Simulation summary

* InLiO [P4/mmm], (110) surface, 4.3 Å film: DFT (PBE) vacuum work function 3.7 eV
* Li8HfO6 [R-3]: DFT (PBEsol) formation energy from the elements -2.3 eV atom⁻¹
* Ga2Ge2O7 [C2/c]: HSE06@PBE calculated lowest direct bandgap 4.289 eV
* CdHg4S5 [R3m], (11-20) surface, 6.2 Å film: DFT (PBEsol) surface energy per unit area 0.3 J/m2
* CdZnO2 [Pmn21], Al substituting for Zn, on 1 of 8 sublattice sites: DFT (PBEsol) a-axis length 3.353 angstrom, lattice parameter b 6.099 angstrom, unit-cell parameter c 5.314 angstrom, mean distance between the dopant and its 4 nearest neighbours 1.805 angstrom, lattice volume change on a per-atom basis -0.540 %
* InGaAs2 [P3m1], neutral As-on-In antisite, 36-atom cell: hybrid DFT (HSE06) (remark: doubtful) M_tot per cell 0.000 μB
* CsCl-type rubidium bromide, (110) face, 11.5 Å thick film: DFT (PBEsol) surface energy per unit area 0.2 J/m2
* alpha-CsCl [Pm-3m], (110) surface, 11.5 Å film: revTPSS electron affinity 0.7 eV
* WRuO4 [Cmmm], (010) face, 13.7 Å thick film: DFT (PBEsol) vacuum work function 5.4 eV
* corundum-type In2O3 [R-3c], (0001) surface, 9.6 Å film: PBEsol+D3(BJ) electron affinity 5.6 eV; vs experimental value: In2O3 (Ia-3): electron affinity 4.45 eV
* TaWS4, Nb substituting for Ta in a sheet, on 1 of 6 sublattice sites: DFT (r2SCAN) mean density of states in a window of roughly ±0.4 eV centred on EF 0.364 states/eV per atom
* Zn2Al5 [C2/m], (001) face, 8.3 Å thick film: DFT (PBE) surface energy per unit area 0.9 J/m2
* Ga3Al2P5 [R3m], (11-20) face, 7.8 Å thick film: PET-OMAD-S (machine-learned potential) surface energy per unit area 0.9 J/m2
* TlAs [F-43m], (110) surface, 6.7 Å film: DFT (PBEsol) electron affinity 4.4 eV
* TiCoNi2Al2 [P3m1], (11-20) surface, 4.1 Å film: vdW-DF2 (remark: doubtful: it includes the strain energy of another functional's geometry) surface energy per unit area 1.5 J/m2
* BC8 elemental silicon: DFT (PBE) volume per atom 18 Å³/atom; vs experimental value: volume 18.26 Å³/atom (diffraction)
* monoclinic InGaO3, (100) face, 19.0 Å thick film: DFT (PBEsol) calculated Eg 1.7 eV; vs experimental value: bulk InGaO3 (β-Ga2O3 type, C2/m): band gap 3.3 eV (approximate)
* Mo2S2SeTe [P3m1], neutral Se vacancy, 24-atom cell: B3LYP (remark: doubtful: the run may have ended in a false, metastable or unconverged electronic or spin state) calculated electronic gap between occupied and empty levels 0.000 eV, M_tot per cell 0.500 μB, largest single-site spin moment (m_max) 0.198 μB
* TaNbO5 [Pm], Mo substituting for Ta, on 1 of 4 sublattice sites: DFT (PBEsol) M_tot per cell 1 μB, largest single-site spin moment (m_max) 0.436 μB
* CuIn4 [Ccce], (110) surface, 5.4 Å film: DFT (LDA) vacuum work function 4.3 eV
* PbI2 (plumbous iodide) [Cmce], freestanding sheet, 3-layer slab: HSE06@PBE calculated Eg 3.0 eV; vs experimental value: PbI2 (R-3m): band gap 2.8 eV (film, 2 layers, scanning tunnelling spectroscopy)
* BiSbTe3, Cl substituting for Te (next to 2 Bi and 1 Sb) in a sheet, 1 in 12: DFT (PBEsol) calculated widest DOS gap near the Fermi level EF 0.494 eV, calculated electronic gap between occupied and empty levels 0.000 eV
* Ti2NbMoN4 [P3m1], neutral Ti antisite on the Mo site, 32 atoms per supercell: rev-vdW-DF2 mean density of states in a window of roughly ±0.4 eV centred on EF 0.517 states/eV per atom
* Hf2GeSiO8 [C2/m]: RPBE electron effective mass 0.38 m0
* HfNiGe [F-43m]: DFT (PBE) volume per atom 17 Å³/atom
* MoSeTe [P3m1], freestanding sheet, 3-layer slab: rev-vdW-DF2 (remark: doubtful) E_vac − E_VBM 5.1 eV
* BiSbI6 [R3], sheet, 2 layers: PBE+D3(BJ) (remark: doubtful) hole effective mass (harmonic mean over directions) 2.166 m0
* monoclinic NaOH [P21/m], neutral O vacancy, 24-atom cell, from the pure elements: DFT (PBEsol) E_form 3.6 eV
* 2H-ScCuO2 [P63/mmc], (11-20) face, 4.9 Å thick film: DFT (PBE) mean nearest-neighbour (NN) spacing 1.888 angstrom, distance between the top and bottom atomic planes of the slab 3.112 angstrom, shortest interatomic distance 1.833 angstrom
* In3P2As [I-4m2]: DFT (PBE) (remark: without LO-TO splitting) maximum zone-center phonon frequency (no LO-TO splitting) 304 cm⁻¹
* Al2GaP2As [P3m1], (11-20) face, 5.9 Å thick film: DFT (PBE) mean nearest-neighbour (NN) spacing 2.376 angstrom, distance between the top and bottom atomic planes of the slab 4.592 angstrom, shortest interatomic distance 2.332 angstrom
* In2PSb [P-4m2]: PBEsol+D3(BJ) (remark: doubtful) elastic constant C44 30.78 GPa, ν_VRH 0.324, empirically estimated Vickers hardness 3.504 GPa